formula	symmetry	case	expt.	functional	remark	result
Fe4TaY	P-6m2	treated as non-magnetic	-	DFT (PBE)	-	a 4.867 Å; c-axis length 8.066 Å; density 9.901 g/cc; average nearest-neighbor distance 2.543 Å
MoN2Ti3	Imm2	biaxially strained by -1% in the (001) plane	-	DFT (PBE)	-	a 4.126 Å; unit-cell edge length b 4.148 Å; c-axis length 8.708 Å; density 5.963 g/cc; average nearest-neighbor distance 2.039 Å; shortest center-to-vertex distance in the Mo coordination polyhedron 2.070 Å
CNZr3	R-3	-0.8% axial strain in the [0001] direction	-	r2SCAN meta-GGA	-	a 5.708 Å; c-axis length 15.84 Å; density 6.679 g/cc; average nearest-neighbor distance 2.285 Å; shortest center-to-vertex distance in the N coordination polyhedron 2.283 Å; largest N–ligand distance in the first coordination shell 2.323 Å
CMn3Sn	Pm-3m	biaxially strained by -1.2% in the (111) plane	unstrained CMn3Sn (cubic antiperovskite, Pm-3m): a = 3.996 Å (300 K, neutron powder diffraction)	DFT (PBEsol)	-	a 3.824 Å; density 8.777 g/cc; average nearest-neighbor distance 2.067 Å; shortest center-to-vertex distance in the Mn coordination polyhedron 1.912 Å; largest Mn–ligand distance in the first coordination shell 1.912 Å; out-of-plane strain normal to (111) 1.005 %
B3O6Sb	C2	-	-	DFT (PBEsol)	doubtful	a 7.089 Å; unit-cell edge length b 5.067 Å
CuO4Pr2	I4/mmm	-	a = 3.948 Å (T', single crystal)	DFT (PBEsol)	-	a 3.910 Å; c-axis length 11.71 Å; density 7.594 g/cc; average nearest-neighbor distance 2.158 Å; shortest center-to-vertex distance in the O coordination polyhedron 1.955 Å; largest O–ligand distance in the first coordination shell 2.310 Å
Bi4O4SeTe	Cmmm	-	-	r2SCAN meta-GGA	-	a 5.582 Å; unit-cell edge length b 12.56 Å; c-axis length 5.582 Å; density 9.390 g/cc; average nearest-neighbor distance 2.540 Å; shortest center-to-vertex distance in the Te coordination polyhedron 3.372 Å
Al5N6Sc	R3	biaxially strained by +1% in the (11-20) plane	-	DFT-LDA	-	a 5.533 Å; c-axis length 14.93 Å; density 3.351 g/cc; average nearest-neighbor distance 1.899 Å; shortest center-to-vertex distance in the N coordination polyhedron 1.862 Å; largest N–ligand distance in the first coordination shell 2.070 Å
Bi2FeO6Ru	R3	+1.2% axial strain in the [0001] direction	-	DFT (PBEsol)	-	a 5.603 Å; c-axis length 13.45 Å; density 9.142 g/cc; average nearest-neighbor distance 2.068 Å; shortest center-to-vertex distance in the Ru coordination polyhedron 2.020 Å; largest Ru–ligand distance in the first coordination shell 2.026 Å
Zr3Ti4N7	C2/m	-1.6% uniaxial strain along [001]	-	DFT (PBEsol)	-	a 10.29 Å; unit-cell edge length b 3.098 Å; c-axis length 9.137 Å; density 6.455 g/cc; average nearest-neighbor distance 2.132 Å; shortest center-to-vertex distance in the N coordination polyhedron 2.113 Å
CoRu	P3m1	-	-	DFT (PBEsol)	-	a 2.614 Å; c-axis length 32.18 Å; density 11.16 g/cc; average nearest-neighbor distance 2.497 Å; shortest distance between ruthenium and a neighbouring atom 2.509 Å
Hf2LaNaO6	Amm2	-	-	DFT (PBE)	-	a 8.278 Å; unit-cell edge length b 5.768 Å; c-axis length 5.835 Å; density 7.330 g/cc; average nearest-neighbor distance 2.141 Å
CNTa2W2	P2/m	+0.75% axial strain in the [100] direction	-	r2SCAN meta-GGA	-	a 4.802 Å; unit-cell edge length b 3.059 Å; c-axis length 5.310 Å; density 16.09 g/cc; average nearest-neighbor distance 2.138 Å; shortest center-to-vertex distance in the Ta coordination polyhedron 2.148 Å
Cu2In3Sn	Amm2	-	-	r2SCAN meta-GGA	-	a 4.406 Å; unit-cell edge length b 3.272 Å; c-axis length 17.37 Å; density 7.830 g/cc; average nearest-neighbor distance 2.825 Å; shortest center-to-vertex distance in the Sn coordination polyhedron 2.930 Å
Pd2SSe3	P21	-0.5% axial strain in the [010] direction	-	rev-vdW-DF2	-	a 5.773 Å; unit-cell edge length b 5.845 Å; c-axis length 7.433 Å; density 6.380 g/cc; average nearest-neighbor distance 2.355 Å; shortest center-to-vertex distance in the S coordination polyhedron 2.279 Å
cubic OSZr	-	-	a = 5.701 Å (single crystal, 295 K, single-crystal X-ray diffraction), density 4.87 g/cm³ (cubic)	DFT (PBEsol)	-	a 5.680 Å; density 5.049 g/cc; average nearest-neighbor distance 2.242 Å